Calculated properties

HSE06@PBE gives nitratine (sodium nitrate) [R-3c] a computed band gap of 5.4 eV.

GW (G₀W₀@PBE) gives SrMg2P2 [P-3m1] a computed band gap of 2.3 eV.

HSE06@PBE gives WSeTe [P3m1] (-3.6% biaxial strain in the (0001) plane) a computed band gap of 0.7 eV.

GW (G₀W₀@PBE) gives WSSe [P-3m1] (+2.4% [1-100] uniaxial strain, lateral dimensions fixed) a computed band gap of 1.1 eV. Experiment gives WSSe (P3m1) an optical gap of 1.84 eV (film, 1 layer, photoluminescence band centre).

r2SCAN gives NiCuSn [P3m1] a computed band gap of 0.0 eV.

PBEsol predicts that an atomically thin sheet of SnPbSSe has a computed band gap of 0.8 eV.

HSE06 predicts that NaSnP [P63mc] (biaxial ε_∥ = +3%, (10-10) plane) has a computed band gap of 1.0 eV. When unstrained NaSnP (P63mc) is measured, the band gap is 0.95 eV (powder, diffuse reflectance).

r²SCANh gives Pb3ZrTi2O9 [Pm] a computed band gap of 3.2 eV.

GW (G₀W₀@PBE) gives K2Na2PBr [P4mm] a computed band gap of 0.7 eV.

HSE06@PBE predicts that 4H-SiC [P63mc] (-1.5% biaxial strain in the (0001) plane) has a computed band gap of 3.1 eV. When unstrained SiC (4H, P63mc) is measured, the band gap is 3.26 eV (indirect).

LDA predicts that PbGeO2 [Cm] has a computed band gap of 1.4 eV.

mBJ predicts that BaHfSi3O9 [P-6c2] (biaxial ε_∥ = +0.8%, (0001) plane) has a computed band gap of 7.2 eV.

HSE06@PBE predicts that AlB3N3P [P3m1] has a computed band gap of 1.6 eV.

WC gives BAlAsBi [R3m] a computed band gap of 0.2 eV.

PBEsol+U predicts that Pb2HfTiO6 [P4mm] (+0.75% biaxial strain in the (100) plane) has a computed band gap of 2.4 eV.

WC predicts that BaNiS2 [P4/nmm] (uniaxial strain ε = -1% along [001]) has a computed band gap of 0.0 eV.